Simulation summary

ordered SrHf0.5Ti0.5O3 [I4/m] by GGA-PBE -> volume 13.1 Å³ per atom
MnO2 [P42nm] by r²SCAN -> volume 9.2 Å³ per atom; vs experimental value: MnO2 (P42/mnm): volume = 9.21 Å³/atom (diffraction)
Cs3La3Si2I4 [Cc], -0.5% biaxial strain in the (001) plane by PET-MAD-S 1.6 (machine-learned potential) -> volume 43.9 Å³ per atom
β-Y2Si2O7 by SevenNet-0 (machine-learned potential) -> volume 13.4 Å³ per atom; vs experimental value: volume = 12.91 Å³/atom (100 K, diffraction)